Computed values

trigonal zinc titanium nitride (P3m1, trigonal) by HSE06+D3 => computed direct gap E_g^dir 2.57 eV, mass per unit volume 5.73 g/cm³, E_hull (compound itself excluded from the hull) 19 meV atom⁻¹
cubic holmium oxide fluoride (P-43m, cubic) by hybrid DFT (HSE06) (remark: 4f levels left out) => computed direct gap E_g^dir 7.15 eV
Cs2HfI6 (P-3m1) by r2SCAN+rVV10 => computed direct gap E_g^dir 2.42 eV
MgZrSb2O8 (P2) by hybrid DFT (HSE06) => computed direct gap E_g^dir 4.68 eV
tetragonal BrCuOPb (P4/nmm, tetragonal) by HSE06+D3 => computed direct gap E_g^dir 1.96 eV, mass per unit volume 7.52 g/cm³, E_hull (compound itself excluded from the hull) 126 meV atom⁻¹
rhombohedral AlGaO3 (R-3, rhombohedral) by hybrid DFT (HSE06) => computed direct gap E_g^dir 6.18 eV [measured: AlGaO3 (alloy, R-3c): band gap 6.45 eV (film, XPS energy-loss onset)]
PbGeO3 (P21/c) by hybrid DFT (HSE06) => computed direct gap E_g^dir 3.66 eV
monoclinic O2Se5W2 (C2/c, monoclinic) by hybrid DFT (HSE06) => computed direct gap E_g^dir 1.91 eV